Computed values

formula & symmetry & experiment & functional & average volume per atom [Å³/atom] \\
\hline
SrRe2P2 & I4/mmm & - & DFT-r2SCAN & 19.1 \\
hexagonal trilithium phosphide & P6$_3$/mmc, No. 194 & volume 14.63 Å³/atom (167 K, diffraction) & r2SCAN+rVV10 & 14.5 \\
PbLaLuS$_4$ & Pnma, No. 62 & - & DFT-PBEsol & 23.9 \\
Ca2C2NCl & P21/m & - & DFT-r2SCAN & 16.7 \\
CsAuHg & P$\bar{6}$m2, No. 187 & - & optB86b-vdW & 34.7 \\
CaY$_2$Te$_4$ & Fd$\bar{3}$m, No. 227 & - & r2SCAN+rVV10 & 38.0 \\
Zn$_3$Si$_2$S$_3$ & R3m, No. 160 & - & DFT-r2SCAN & 20.1 \\
Nb$_4$CoSi & P4/mcc, No. 124 & - & DFT-r2SCAN & 15.9 \\